Computed values

compound, space group, system, method, remark, result, observed
Al3NP2, "C222, no. 21", "uniaxially strained by +2% along [100], zero transverse strain", PBEsol, -, "energy relative to the unstrained cell 3.317 meV/atom; uniaxial stress, positive in tension 3.285 GPa", -
PbSn2O3, "P4/nmm, no. 129", "uniaxially strained by +1.5% along [001], zero transverse strain", rev-vdW-DF2, -, mean distance to the nearest neighbour 2.268 Å; shortest distance from O to its first shell of neighbours 2.258 Å; longest distance from O to its first shell of neighbours 2.315 Å, -
Ti4SSe7, -, "sheet, on the lattice of Sn4SSe7", PBE, -, computed band gap 0.5 eV, -
TaNbAsP, "Imm2, no. 44", under biaxial strain of -2% in the (001) plane, PBE, -, lattice constant a 3.323 Å; lattice constant b 3.347 Å; lattice constant c 11.85 Å; density 9.567 g/cm³; mean distance to the nearest neighbour 2.545 Å; shortest distance from As to its first shell of neighbours 2.592 Å, -
Na2NiO6, "R-3, no. 148", in the Na2PdO6 lattice, PBE, -, mean distance to the nearest neighbour 1.681 Å; mean distance from the Ni site to its 6 nearest neighbours 1.996 Å, -
hexagonal gadolinium sesquioxide, -, under biaxial strain of -1% in the (0001) plane, r2SCAN, -, magnetic moment 2.8 μB per atom, -
Mn2Fe2PdNi3, Pmmm, -, PBEsol, -, magnetic moment 1.8 μB per atom, -
Rb2Ca2AsSb, "P4mm, no. 99", "under biaxial strain of +1.5% in the (001) plane, other dimensions fixed", PBEsol+D3(BJ), -, computed smallest direct gap 1.599 eV, -
SrCaHf2O6, "Fm-3m, no. 225", -, SCAN, -, computed band gap 4.3 eV, -
LuAuSn, "F-43m, no. 216", -, PW91, -, density of states within about 0.2 eV of the Fermi level 0.079 states/eV per atom, -
antimony sesquioxide (Sb2O3), "P-3m1, no. 164", -, PBE, -, volume 14 Å³ per atom, Sb2O3 (Fd-3m): volume 17.17 Å³/atom (diffraction)
germanium-III, -, -, HSE06, "doubtful: the step to a band edge, which was taken from another method's bands, may not hold here", computed band gap 0.7 eV, -
CH, "P-3m1, no. 164", +4.5% shear deformation between [11-20] and [1-100], GW (G0W0@PBE), -, computed band gap 5.5 eV, -
Hf4TiCN4, R3m, +1.5% uniaxial strain along [11-20], PBE, -, mean transverse strain -0.376 %, -
RbYS2, "R-3m, no. 166", under biaxial strain of -2% in the (11-20) plane, PBE, -, strain normal to the (11-20) plane 1.175 %, -
manganese tetraboride (MnB4), "Immm, no. 71", AFM stacking of FM (110) layers, LDA, -, magnetic moment 0.0 μB per atom, -
hafnium(III) nitride (HfN), "F-43m, no. 216", -, PBEsol, -, volume 14 Å³ per atom, HfN (Fm-3m): volume 11.53 Å³/atom (diffraction)
rock-salt CsCl, Fm-3m, -, PBEsol, without LO-TO splitting, highest zone-center phonon 98 cm⁻¹, "CsCl (Pm-3m): highest zone-centre phonon 101 cm⁻¹ (film, far-infrared transmission)"
elemental silicon (Si), "Ia-3, no. 206", "under biaxial strain of +3% in the (001) plane, other dimensions fixed", PBE, -, lowest optical phonon at the zone centre (negative if imaginary) 158.2 cm⁻¹, -
aluminum orthoarsenate (AlAsO4), "I-4, no. 82", -, PBEsol, -, lowest optical phonon at the zone centre (negative if imaginary) 135.2 cm⁻¹, -
CaSrCrBiSe6, "F-43m, no. 216", -, SevenNet-l3i5 (machine-learned potential), without LO-TO splitting, highest zone-center phonon 226 cm⁻¹, -
hafnium(III) chloride (HfCl3), "P63/mcm, no. 193", external pressure of 1.5 GPa, LDA, -, volume 22 Å³ per atom, -
ordered Sn0.25Ge0.75, "P-4m2, no. 115", -, r²SCAN+rVV10, -, density of states within about 0.2 eV of the Fermi level 0.039 states/eV per atom, -
WMoSe4, Pmmn, -1.5% uniaxial strain along [001], PET-OMAD-S+D3(BJ) (machine-learned potential), -, lowest optical phonon at the zone centre (negative if imaginary) 30.34 cm⁻¹, -